How well do first-principles methods describe (SOF3)(AsF6) (Pnma)?

Volume: calculated: r2SCAN+rVV10 13.18 Å³/atom | expt.: 14.15 Å³/atom (diffraction)